Simulation summary

rhombohedral pyrochlore La3Zn2Sb3O14
functional: r²SCAN
ΔE_f: -2.42 eV atom⁻¹

rhombohedral PbGeO3 (R-3)
functional: HSE06
theoretical VBM–CBM gap: 4.39 eV
measured: PbGeO3 (phase not stated): optical gap = 3.94 eV (powder, nanostructure, flower-like microstructures of nanorods 100-300 nm wide, optical absorption edge)

Pm2GeBr2 (R-3m)
functional: vdW-DF3-opt2
mean atomic volume: 30.2 Å³/atom

monoclinic K3MoO3(PO4) (C2/m)
functional: r²SCAN
mean atomic volume: 15.4 Å³/atom
measured: volume = 15.26 Å³/atom (293 K, diffraction)

rhombohedral CsTa(BO3)2 (R-3m)
functional: DD-r²SCANH with spin-orbit coupling
theoretical VBM–CBM gap: 6.25 eV

cubic NaPdCd2 (Fm-3m)
functional: r²SCAN
width of the photon-energy interval showing hyperbolic behaviour: 0.00 eV
C*: 5
perceptual lightness L*: 87
CIE a*: 2
yellowness (b*): 5
lowest principal plasma energy: 7.52 eV

rhombohedral RbBrF6 (R-3m)
functional: r²SCAN
ΔE_f: -1.55 eV atom⁻¹

rhombohedral Ca2CoMoO6 (R3)
functional: r²SCAN+U
magnetic moment per atom: 0.00 μB per atom

tetragonal Sr2H2IBr (P4/nmm)
functional: DD-r²SCANH with spin-orbit coupling
theoretical VBM–CBM gap: 5.24 eV

MoMnGe (F-43m)
functional: r²SCAN
maximum local magnetic moment: 1.83 Bohr magnetons
μ_0M: 0.25 T
absolute spin polarisation at the Fermi level: 100 %

rhombohedral ScInSi2Te6 (R3)
functional: r²SCAN+rVV10
theoretical E_g (direct): 1.21 eV

orthorhombic Sr3Al2Si2 (Immm)
functional: r²SCAN
magnetic moment per atom: 0.00 μB per atom

Li2O2 (P-1)
functional: r²SCAN
density ρ: 2.30 g/cm³
energy relative to competing phases: 33 meV atom⁻¹
cohesion energy: 3.70 eV atom⁻¹
measured: Li2O2 (hexagonal, P63/mmc): density = 2.31 g/cm³ (298 K)

orthorhombic YScS3 (Cmcm)
functional: GGA-PBEsol
ΔE_f: -2.08 eV atom⁻¹

tetragonal K2Hf2CBi2 (I4/mmm)
functional: LDA
magnetic moment per atom: 0.00 μB per atom

trigonal In2Te (P-3m1)
functional: r²SCAN+rVV10, for the best-conducting or the mean polarisation
interband onset energy (interband ε₂ = 1, best-conducting or average polarisation): 0.36 eV
energy of the first plasmon for the polarisation of highest conductivity or averaged over polarisations: 12.64 eV

hexagonal Th2RhIrSi2 (P-6m2)
functional: r²SCAN
density ρ: 10.86 g/cm³
energy relative to competing phases: 37 meV atom⁻¹
cohesion energy: 6.68 eV atom⁻¹
electronic DOS g(E_F): 0.95 per eV per atom

hexagonal Ba3Te2O9 (P63/mmc)
functional: r²SCAN
static k value: 15.9

tetragonal LiCuI2 (I-42d)
functional: r²SCAN
density ρ: 4.50 g/cm³
energy relative to competing phases: 24 meV atom⁻¹
cohesion energy: 2.77 eV atom⁻¹

orthorhombic SrMg4Se5 (Imm2)
functional: r²SCAN
magnetic moment per atom: 0.00 μB per atom

orthorhombic SO2 (Aea2)
functional: r²SCAN+rVV10
mean atomic volume: 17.0 Å³/atom
measured: volume = 18.45 Å³/atom (143 K, diffraction)

hexagonal Sc2O2S (P63/mmc), gap: HSE06, wavelength: 589, thickness: 500
functional: r²SCAN with independent particles and HSE06's gap
ε_∞ (IPA): 5.55

NbRhZn2 (F-43m)
functional: r²SCAN
ΔE_f: -0.33 eV atom⁻¹

monoclinic TlCu3S2 (C2/m)
functional: r²SCAN
density ρ: 7.07 g/cm³
energy relative to competing phases: 9 meV atom⁻¹
cohesion energy: 3.57 eV atom⁻¹